## CuO₄I (space group I4̄2m)
PBEsol+D3(BJ) results
remark: doubtful
D(E) averaged from about 0.2 eV below to about 0.2 eV above EF: 0.214 states/eV per atom

## WC (tungsten monocarbide) (space group Fm3̄m)
PBEsol results
D(E) averaged from about 0.2 eV below to about 0.2 eV above EF: 0.521 states/eV per atom

## Si₂CGe (space group P4̄m2), +1% biaxial strain parallel to (001)
PBE+D3(BJ) results
D(E) averaged from about 0.2 eV below to about 0.2 eV above EF: 0.179 states/eV per atom
elastic strain energy: 1.931 meV/atom
direction-averaged in-plane stress σip (positive for tension): 1.946 GPa

## MoTi₃Si₃Ge (space group Pm), ε_[100] = -1%, uniaxial
r²SCAN+rVV10 results
D(E) averaged from about 0.2 eV below to about 0.2 eV above EF: 0.504 states/eV per atom

## Mn (elemental manganese) (space group Fm3̄m)
WC results
D(E) averaged from about 0.2 eV below to about 0.2 eV above EF: 1.430 states/eV per atom
average Fermi velocity: 4.136 10⁵ m/s

## Cu-Ni-Sn compound CuNiSn₂ (space group P3̄m1)
PBE results
D(E) averaged from about 0.2 eV below to about 0.2 eV above EF: 0.407 states/eV per atom
average Fermi velocity: 8.374 10⁵ m/s

## Fe-Co-Pt compound Fe₆CoPt (space group P4/mmm), +1.6% biaxial strain in (100), no Poisson relaxation
PBEsol results
D(E) averaged from about 0.2 eV below to about 0.2 eV above EF: 0.630 states/eV per atom
spin polarization near the Fermi level: -43.52 %
maximum site-projected spin moment: 2.732 μ_B
elastic strain energy: 8.794 meV/atom
direction-averaged in-plane stress σip (positive for tension): 7.440 GPa

## HfZrNb2Si4 (space group Pmm2)
PBEsol results
D(E) averaged from about 0.2 eV below to about 0.2 eV above EF: 0.457 states/eV per atom

## WAl3 (space group I4/mmm)
PBE results
D(E) averaged from about 0.2 eV below to about 0.2 eV above EF: 0.682 states/eV per atom
average Fermi velocity: 3.723 10⁵ m/s

## MgAl (space group Fd-3m)
rev-vdW-DF2 results
remark: doubtful
D(E) averaged from about 0.2 eV below to about 0.2 eV above EF: 0.413 states/eV per atom

## Ru-Ni-Al compound RuNiAl₂ (space group P4/mmm), +3% biaxial strain in (001), no Poisson relaxation
PBE results
D(E) averaged from about 0.2 eV below to about 0.2 eV above EF: 0.349 states/eV per atom
average Fermi velocity: 5.330 10⁵ m/s
elastic strain energy: 27.15 meV/atom
direction-averaged in-plane stress σip (positive for tension): 10.62 GPa

## Re-Fe-Sn compound Re₅FeSn₂ (space group Amm2), pressurized to 15 GPa
rVV10 results
D(E) averaged from about 0.2 eV below to about 0.2 eV above EF: 0.883 states/eV per atom
spin polarization near the Fermi level: -5.78 %
maximum site-projected spin moment: 1.566 μ_B

## ZrN (zirconium(III) nitride) (space group Fm3̄m), lattice fixed to that of NbN
revPBE results
D(E) averaged from about 0.2 eV below to about 0.2 eV above EF: 0.302 states/eV per atom
average Fermi velocity: 10.92 10⁵ m/s
Hill shear modulus: 191.1 GPa
polycrystalline Young's modulus (Hill): 492.4 GPa
elastic stiffness c11: 848.0 GPa
elastic stiffness c12: 157.9 GPa
measured: unstrained ZrN (Fm-3m): C11 471 GPa (295 K, neutron scattering), C12 88 GPa (295 K, neutron scattering); unstrained ZrN (NaCl type, Fm-3m): shear modulus 159 GPa; unstrained ZrN (cubic, Fm-3m): Young's modulus 500 GPa

## YMg₃Si₂ (yttrium magnesium silicide) (space group P6/mmm)
PBEsol results
D(E) averaged from about 0.2 eV below to about 0.2 eV above EF: 0.454 states/eV per atom

## rock-salt lanthanum monoarsenide (space group Fm3̄m), pressurized to 3 GPa
PBE results
remark: doubtful
D(E) averaged from about 0.2 eV below to about 0.2 eV above EF: 0.106 states/eV per atom

## CoAg₂GeO₄ (space group P3̄m1), +2% biaxial strain parallel to (101̄0)
PBE+D2 results
D(E) averaged from about 0.2 eV below to about 0.2 eV above EF: 0.332 states/eV per atom

## InAlSb₂ (indium aluminum antimonide) (space group Cm)
AM05 results
D(E) averaged from about 0.2 eV below to about 0.2 eV above EF: 0.407 states/eV per atom

## WMoTe₄ (tungsten molybdenum telluride), sheet, under an in-plane biaxial strain of +1%
PBEsol results
remark: doubtful
D(E) averaged from about 0.2 eV below to about 0.2 eV above EF: 0.181 states/eV per atom

## Pd-Pt-Ni compound PdPtNi₂ (space group P4mm)
rSCAN results
D(E) averaged from about 0.2 eV below to about 0.2 eV above EF: 0.956 states/eV per atom
average Fermi velocity: 3.493 10⁵ m/s
spin polarization near the Fermi level: -61.29 %
maximum site-projected spin moment: 0.865 μ_B

## HfTaSe₄ (hafnium tantalum selenide), sheet, under an in-plane biaxial strain of +2%
PBE results
D(E) averaged from about 0.2 eV below to about 0.2 eV above EF: 0.402 states/eV per atom
elastic strain energy: 7.524 meV/atom
mean normal membrane stress (tension positive): 1.662 N/m

## TaHfS2Se2 (space group P-6m2)
LDA results
D(E) averaged from about 0.2 eV below to about 0.2 eV above EF: 0.550 states/eV per atom

## VPtTe₄ (vanadium platinum telluride) (space group P2/m), +2% biaxial strain parallel to (001)
vdW-DF-cx results
D(E) averaged from about 0.2 eV below to about 0.2 eV above EF: 0.668 states/eV per atom
spin polarization near the Fermi level: 51.28 %
maximum site-projected spin moment: 1.627 μ_B

## CrNbS₄ (chromium niobium sulfide) (space group Cmmm), -1.5% biaxial strain parallel to (001)
PBEsol results
D(E) averaged from about 0.2 eV below to about 0.2 eV above EF: 0.511 states/eV per atom
spin polarization near the Fermi level: 21.79 %
maximum site-projected spin moment: 2.218 μ_B
elastic strain energy: 5.301 meV/atom
direction-averaged in-plane stress σip (positive for tension): -3.008 GPa

## CoFeF₂Cl₂ (space group Cmmm)
PBE results
D(E) averaged from about 0.2 eV below to about 0.2 eV above EF: 0.590 states/eV per atom
spin polarization near the Fermi level: 13.82 %
maximum site-projected spin moment: 3.518 μ_B